| compound | space group | case | lab value | functional | remark | me* [mₑ] |
|---|---|---|---|---|---|---|
| Cu1 Ge1 In1 S4 | I-4 | +2.4% equibiaxial strain in (001) | - | DFT (PBE) | - | 0.19 |
| ordered Ga0.5Al0.5N | P3m1 | +1.5% equibiaxial strain in (0001) | - | r2SCAN meta-GGA | - | 0.24 |
| Mg1 Na2 O4 Si1 | C2221 | same cell size and shape as Na2CdSiO4 | - | DFT (PBEsol) | - | 0.44 |
| Ge2 S5 Sc2 | P-3m1 | - | - | vdW-DF-cx | - | 0.37 |
| Al1 Au1 O6 Zr2 | Pmm2 | - | - | DFT (PBEsol) | - | 0.65 |
| Al2 In1 N3 | Cmc21 | -1% equibiaxial strain in (001) | - | r2SCAN meta-GGA | - | 0.28 |
| K1 O6 Sn2 Y1 | P4/mmm | - | - | TPSS | - | 0.23 |
| ordered Ga0.4Al0.6As | I-4m2 | +1.6% equibiaxial strain in (001) | - | revPBE+D3(BJ) | - | 0.11 |
| cuprite (Cu2O) | - | - | electron mass = 1 m_e (cuprite, single crystal, 1.2 K, magneto-absorption up to 32 T with exciton level fit) | DFT-LDA | - | 0.95 |
| BaSrCa2Ti4O12 | I4/mmm | +2% biaxial strain in the (001) plane | - | DFT (PBE) | - | 0.61 |
| ZrSi5N8 | Pm | - | - | GFN1-xTB (tight binding) | doubtful | 4.71 |
| Cd2 Se3 Zn1 | I-4m2 | -3% equibiaxial strain in (001) | - | DFT (PBE) | - | 0.06 |
| ordered Cd0.25Mg0.75O | P3m1 | - | - | PBEsol+D3 | - | 0.30 |
| Mg1 N4 Si2 Zn1 | P21 | - | - | DFT-LDA | - | 0.36 |
| Mo1 Se1 Te1 | R3m | applied [1-100]–[0001] shear of +4.5% | - | PBE+D3(BJ) | doubtful | 0.53 |
| B3 Ga2 N3 P2 | Cm | external pressure of 5 GPa | - | GLLB-SC | - | 0.44 |
| F4 Pb1 Sr1 | P4/nmm | - | - | PBE+D3(BJ) | - | 0.64 |
| ordered Ga0.625Al0.375N | P3m1 | uniaxially strained by -1% along [1-100] | - | DFT (PBEsol) | - | 0.23 |
| TaNb3N4 | C2 | - | - | DFT (PBE) | doubtful: the k-points may have missed a band edge, or a crossing of bands | 0.49 |
| Cs3AgO | P63/mmc | -2% biaxial strain in the (10-10) plane | - | mBJ | doubtful | 0.57 |
| ordered GaSe0.5S0.5 | - | 2D form, uniaxial strain εxx = +1%, x ∥ shortest lattice vector | - | revTPSS | - | 0.20 |
| O4 Sn3 Zn1 | P4mm | - | - | DFT-LDA | - | 0.43 |
| K1 Li1 Nb2 O6 | C2 | - | - | r2SCAN meta-GGA | doubtful | 2.87 |
| ordered Si0.5Ge0.5 | P21/m | -1% equibiaxial strain in (001) | - | GFN1-xTB (tight binding) | doubtful: the gap is so narrow that the bands may be inverted | 0.39 |